We ran TPSS on rhombohedral HfTeCl2 (R3m) and found that its volume is 22 Å³/atom.

When rhombohedral KNaPb2Br6 (R3) (+0.8% uniaxial strain parallel to [1-100]) is calculated with BEEF-vdW, the volume is 38 Å³/atom.

When triclinic Ag2B2Se3S (P1) is calculated with PBEsol, the volume is 20 Å³/atom.

When orthorhombic Ca3CdO4 (Pmmm) is calculated with HSE06, the volume is 14 Å³/atom.

When cubic BaZn (Pm-3m) is calculated with PBEsol, the volume is 32 Å³/atom.

We ran rSCAN on ZnSe and found that its volume is 23 Å³/atom. In experiments on it, the volume is 22.55 Å³/atom (diffraction).

When VCrIr3Mn3 (P-6m2) (-2% uniaxial strain along [11-20]) is calculated with r²SCAN, the volume is 12 Å³/atom.

We ran PET-OMat-S (machine-learned potential) on Ga3Al2As4Sb (Imm2) and found that its volume is 25 Å³/atom.

When trigonal SrSnTeO6 (P312) is calculated with PBEsol, the volume is 15 Å³/atom.

We ran SevenNet-l3i5 (machine-learned potential) on tetragonal Cs2PbF2Cl2 (I4/mmm) and found that its volume is 31 Å³/atom.

We ran PET-OMAD-S (machine-learned potential) on tetragonal TaNb4 (I4/mmm) and found that its volume is 18 Å³/atom.

We ran PET-OMat-S+D3(BJ) (machine-learned potential) on trigonal CsRbCd2As2 (P-3m1) and found that its volume is 33 Å³/atom.

We ran SevenNet-l3i5 (machine-learned potential) on YLu3Zn2In2 (I4mm) (remark: doubtful: it relaxed to a cell whose proportions differ from the given one's by over 8%) and found that its volume is 24 Å³/atom.

We ran rVV10 on hexagonal Xe (P63/mmc) and found that its volume is 54 Å³/atom.

We ran PET-MAD-S 1.6+D3(BJ) (machine-learned potential) on triclinic PdSe2Br6 (P-1) (pressurized to 4 GPa) and found that its volume is 25 Å³/atom.

We ran r²SCAN on Si4GeSn3 (P2) (+2.4% uniaxial strain along [001]) and found that its volume is 26 Å³/atom.

We ran HSE06 on orthorhombic TaTiVCu (Ama2) and found that its volume is 15 Å³/atom.

When trigonal CsKZrF6 (P312) (biaxially strained by -1.5% in the (10-10) plane) is calculated with PBEsol, the volume is 23 Å³/atom.

When orthorhombic PtGe2 (Pnnm) (biaxially strained by +2% in the (001) plane) is calculated with PET-OMAD-S (machine-learned potential), the volume is 18 Å³/atom. Experimentally, unstrained PtGe2 (Pnnm) has a volume of 17.39 Å³/atom (diffraction).

We ran BEEF-vdW on rhombohedral KFeO3 (R3) and found that its volume is 14 Å³/atom.

We ran HISS on LaGa6Si (P4/mmm) and found that its volume is 20 Å³/atom.

When AuAlTe2 (R-3m) is calculated with PET-OMat-S+D3(BJ) (machine-learned potential), the volume is 29 Å³/atom.

When tetragonal MgHgS2 (P-4m2) (-3% uniaxial strain parallel to [100]) is calculated with WC, the volume is 24 Å³/atom.

We ran r²SCAN on hexagonal Ti4ZnInO2 (P-6m2) (biaxially strained by -2.4% in the (10-10) plane) and found that its volume is 13 Å³/atom.